corundum-type In2O3 (#167); DFT (LDA) (remark: without LO-TO splitting); highest phonon wavenumber at q = 0 (without LO–TO splitting) 608 cm⁻¹ [experiment: highest zone-centre phonon 590 cm⁻¹ (the highest Raman-active mode, of Eg symmetry, at room temperature, by Raman scattering, on a powder)]
Al4PAs3 (Amm2); PET-OMat-S (machine-learned potential) (remark: without LO-TO splitting); highest phonon wavenumber at q = 0 (without LO–TO splitting) 390 cm⁻¹
SiCl3 (#12), +6.75% [010]/[100] shear strain; r²SCAN+D3(BJ) (remark: without LO-TO splitting); highest phonon wavenumber at q = 0 (without LO–TO splitting) 621 cm⁻¹
ordered Ga0.75Al0.25P (#38), ε_biax = +1.5% in the (001) plane; DFT-PBEsol (remark: without LO-TO splitting); highest phonon wavenumber at q = 0 (without LO–TO splitting) 432 cm⁻¹
LiBiO3 (#167); SevenNet-l3i5 (machine-learned potential) (remark: without LO-TO splitting); highest phonon wavenumber at q = 0 (without LO–TO splitting) 603 cm⁻¹
CsI (#225), ε_biax = -1.5% in the (001) plane; DFT-PBEsol (remark: without LO-TO splitting); highest phonon wavenumber at q = 0 (without LO–TO splitting) 70 cm⁻¹ [experiment: unstrained CsI (Pm-3m): highest zone-centre phonon 63.71 cm⁻¹ (measured phonon dispersion)]
Hf2Zr4CS5 (P3m1); SevenNet-0 (machine-learned potential) (remark: doubtful: it relaxed to a cell whose proportions differ from the given one's by over 8%; without LO-TO splitting); highest phonon wavenumber at q = 0 (without LO–TO splitting) 479 cm⁻¹
Ti3AlN4 (#166); DFT-PBEsol (remark: without LO-TO splitting); highest phonon wavenumber at q = 0 (without LO–TO splitting) 716 cm⁻¹